Calculated properties

| Crystal | Space group | System | measured | Functional | Remark | Result |
|---|---|---|---|---|---|---|
| soluble anhydrite (anhydrous calcium sulfate) | #181 | neutral S-site vacancy, simulation box of 54 atoms | - | PBEsol | - | total magnetization of the cell 2 μB; maximum local spin moment 0.387 μB |
| rhombohedral Al₄Co₂Mn | #166 | neutral Al interstitial, simulation box of 42 atoms | - | PBEsol | - | density of electronic states g(E) within roughly 0.4 eV on either side of the Fermi level 0.525 states/eV per atom; total magnetization of the cell 0.000 μB; maximum local spin moment 2.561 μB |
| Al₄PtCo₂Ru | - | slab model of the (112̄0) surface, approx. thickness: 8 Å, orientation: {110} (parent cubic basis), substitution: Ga for outermost Al | - | r²SCAN | - | electron work function 4.89 eV |
| tetragonal Al₂Cu₄TiSc | #123 | Hg dopant on an Al site (14-fold site), on 1 of 8 sublattice sites | - | rMS-RPBEl | - | density of electronic states g(E) within roughly 0.4 eV on either side of the Fermi level 0.336 states/eV per atom |
| (101̄0) trigonal Ni₂TiSi₆ surface | #164 | 9.6 Å thick film | - | HSEsol | doubtful: it includes the strain energy of another functional's geometry | surface energy 1.71 J m⁻² |
| (110) tetragonal GaTa₄B surface | #124 | 8.5 Å thick film | - | PBEsol | doubtful | density of electronic states g(E) within roughly 0.2 eV on either side of the Fermi level 0.718 states/eV per atom |
| trigonal Al₄Ga₄Se₇S | #156 | neutral Al-site vacancy (site 2 of 4), 48-atom supercell, referenced to the pure elements | - | r2SCAN+rVV10 | doubtful: it includes the strain energy of another functional's geometry | formation enthalpy 2.82 eV |
| Cu2Ag3Al4 | Fmm2 | - | - | PBEsol | - | calculated band gap Eg 0.00 eV |
| cubic AlCu₄Zr | #216 | Cd dopant on an Al site, doped with 25% cadmium | - | r²SCAN | - | lattice parameter along the a axis 6.935 Å; average bond length at the dopant site (16 nearest neighbors) 2.928 Å; relative variation of the volume per atom 0.935 % |
| (010) monoclinic Ni₃TlO₆ surface | #12 | 12.7 Å thick film | - | r²SCAN | doubtful | ionization potential (IP) 5.55 eV |
| (100) tetragonal Sn₂Nb surface | #139 | 9.1 Å thick film | bulk Sn2Nb (Fddd): band gap = 0 eV (a metal, no gap) | HSEsol | - | calculated band gap Eg 0.00 eV |
| orthorhombic NbMo₂WC₄ | #44 | - | - | MACE-MPA-0 (machine-learned potential) | - | ΔHf -0.12 eV per atom |
| monoclinic Sn₃TaS₄Se₄ | #10 | Te dopant on a S site (next to 2 Sn and 1 Ta), on 1 of 8 sublattice sites | - | r2SCAN+D3(BJ) | - | lattice parameter along the a axis 6.585 Å; b lattice parameter 3.707 Å; c lattice constant 12.27 Å; average bond length at the dopant site (3 nearest neighbors) 2.857 Å; relative variation of the volume per atom 3.027 % |
| SnPtS3Se | C2/m | Al substituting for Pt, 1 in 8 | - | SCAN+rVV10 | doubtful: it includes the strain energy of another functional's geometry | energy of substitution -0.67 eV |
| tetragonal ordered Cd₀.₈Zn₀.₂S | #82 | - | - | HSE06 | - | calculated widest gap in the density of states around EF 2.311 eV; calculated gap between the highest occupied and lowest unoccupied levels 2.311 eV |
| (112̄0) trigonal Al₂In₂PAs₃ surface | #156 | 4.1 Å thick film | - | HSE06 | - | electron affinity 3.37 eV |
| tetragonal PtLi₄O₄ | #87 | - | - | OFR2 | doubtful: a missing or small moment may come from starting with too little spin, or none | density of electronic states g(E) within roughly 0.4 eV on either side of the Fermi level 0.702 states/eV per atom |
| SrLaAl2O6 | P4/mmm | - | - | PBEsol | - | density of electronic states g(E) within roughly 0.4 eV on either side of the Fermi level 0.587 states/eV per atom |
| chalcopyrite lithium aluminum ditelluride | - | Co dopant on an Al site, on 1 of 10 sublattice sites | - | r²SCAN | - | lattice parameter along the a axis 6.371 Å; c lattice constant 11.85 Å; average bond length at the dopant site (4 nearest neighbors) 2.552 Å; relative variation of the volume per atom -0.386 % |
| tetragonal PtCoSi | #129 | - | - | HSE12 | - | density of electronic states g(E) within roughly 0.4 eV on either side of the Fermi level 0.329 states/eV per atom |
| Pb2SnSe2Te | P3m1 | neutral Sn-on-Pb antisite (next to 3 Se and 3 Te), 24-atom cell | - | PBEsol | - | calculated gap between the highest occupied and lowest unoccupied levels 0.000 eV |
| monoclinic BiIn₄ | #12 | - | - | PBEsol | - | mean atomic volume 27.0 Å3/atom |
| Ag4Cu | R-3m | (0001) surface, 11.4 Å film | - | EAM (force field) | - | surface energy 0.91 J m⁻² |
| monoclinic Zn₂Pd₃AgSi₄ | #5 | - | - | PBEsol | - | calculated band gap Eg 0.00 eV |
| monoclinic Ta₄C₂Se₃S | #6 | - | - | r²SCAN | doubtful: it includes the strain energy of another functional's geometry | ΔHf -0.96 eV per atom |
| γ-InSe | R3m | Li substituting for Se (site 1 of 2), 1 in 14 | - | LDA | doubtful | total magnetization of the cell 0.000 μB; maximum local spin moment 0.000 μB |
| Zn₄ScLa₅ | - | slab model of the (110) surface, approximately 8 Å thick, with Cu on the outermost Zn sites | - | r²SCAN | - | electron work function 2.81 eV |
| Sc5Ge3 | P63/mcm | Sb substituting for Sc (8-fold site), 1 in 20 | - | r²SCAN | - | density of electronic states g(E) within roughly 0.4 eV on either side of the Fermi level 0.591 states/eV per atom |
| monoclinic Sn₃Zr₂S₅Se₅ | #8 | two-dimensional crystal, layer number N = 1 | - | LDA | doubtful: it includes the strain energy of another functional's geometry | ΔHf -0.75 eV per atom |
| monoclinic In₄PdLa | #11 | Ga dopant on an In site (6-fold site), on 1 of 16 sublattice sites | - | r²SCAN | - | density of electronic states g(E) within roughly 0.4 eV on either side of the Fermi level 0.353 states/eV per atom |
| (112̄0) trigonal ordered In₀.₇₅Al₀.₂₅As surface | #156 | 10.5 Å thick film | - | PBEsol | - | ionization potential (IP) 5.10 eV |
| (100) tetragonal ZnCd₂SeTe₂ surface | #119 | 8.8 Å thick film | - | optB88-vdW | - | ionization potential (IP) 5.45 eV |